Simulation summary

| compound | space group | case | functional | result | experiment |
|---|---|---|---|---|---|
| BaSr5GaBiO2 | P4/mmm | - | DFT (PBE) | atomic volume 28.5 Å³ per atom | - |
| La2OSeS | Pmn21 | - | SevenNet-l3i5 (machine-learned potential) | S-wave velocity of the polycrystalline material 1.978 km s⁻¹; elastic Debye temperature θ_D 228.0 K | - |
| ordered In0.8Ga0.2P0.2As0.8 | R3m | - | SevenNet-l3i5 (machine-learned potential) | polycrystalline shear modulus in the Voigt-Reuss-Hill approximation 24.21 GPa; Young's modulus (Voigt–Reuss–Hill average) 62.74 GPa; c11 86.09 GPa; c12 35.01 GPa; c13 31.49 GPa; c33 92.67 GPa | - |
| ordered ZnS0.5Se0.5 | Pmc21 | (010) surface, 20.5 Å slab | DFT (PBE) | mean NN distance 2.382 angstrom; separation of the film's two opposite outermost atomic planes 18.63 angstrom; minimum interatomic distance 2.339 angstrom | - |
| MoN | I4/mmm | (101) surface, 8.3 Å slab | DFT-LDA | density of states within about 0.2 eV of the Fermi energy 0.691 states/eV per atom | - |
| ordered W0.5Mo0.5Se2 | Cm | freestanding sheet, 2L | optB88-vdW | calculated band gap E_g 1.13 eV | W0.5Mo0.5Se2 (monolayer, P63/mmc): optical gap 1.57 eV (monolayer, 300 K, photoluminescence) |
| BiSbI6 | R3 | freestanding sheet, 1L | revPBE+D3 | electron affinity 3.49 eV | - |
| Si3GeO8 | C2 | - | rigid-ion Morse (force field) | B_0 9 GPa | - |